DFT results

2H beta-GaSe, free-standing 2D crystal, 2 ML
functional: HSE06@PBE
calculated band gap: 2.36 eV
experimental value: GaSe (P63/mmc): optical gap 3.3 eV (nanostructure, 1 layer, cathodoluminescence)

VN (P63/mmc), (10-10) surface, 4.8 Å film
functional: DFT-PBE
calculated band gap: 0.00 eV
experimental value: bulk VN (NaCl type, Fm-3m): band gap 0 eV (a metal, no gap)